Simulation summary

Q: What does PBE give for ZrTiNbN3 [I4mm]?
A: The volume is 10.9 Å³/atom.

Task: estimate the B3PW91 result for HfSSe [P-3m1, trigonal] (under 8 GPa pressure) (remark: doubtful: the step to a band edge, which was taken from another method's bands, may not hold here).
Answer: calculated smallest direct gap 1.950 eV

Q: What does PBE give for a 2D slab of WMoS4 (remark: without LO-TO splitting)?
A: The highest zone-center phonon is 447 cm-1.

Q: What does PBEsol give for ThHf2O6 [C2/m, monoclinic] (remark: without LO-TO splitting)?
A: The highest zone-center phonon is 719 cm-1.

Task: estimate the PET-OMat-S (machine-learned potential) result for In3GaSb4 [P-43m, cubic].
Answer: lowest optical phonon at the zone centre (negative if imaginary) 31.91 cm⁻¹

Task: estimate the optB88-vdW result for CoPt2Ni [Cm, monoclinic].
Answer: magnetic moment 0.81 μB/atom

Task: estimate the PET-OMat-S+D3(BJ) (machine-learned potential) result for W4Se7Te [Cm, monoclinic] (biaxially strained by -1.2% in the (100) plane).
Answer: energy relative to the unstrained cell 3.852 meV/atom and mean in-plane stress, positive in tension -2.568 GPa

Q: What does PBE give for YMn6Sn6 [P6/mmm, hexagonal]?
A: The lattice constant a is 5.452 Å, the lattice constant c is 8.991 Å, the density is 8.113 g/cm³, the mean distance to the nearest neighbour is 2.769 Å, the shortest distance from Mn to its first shell of neighbours is 2.726 Å and the longest distance from Mn to its first shell of neighbours is 2.832 Å.
Measurements on it find a = 5.536, c = 9.019 Å (hexagonal, kagome layers, diffraction).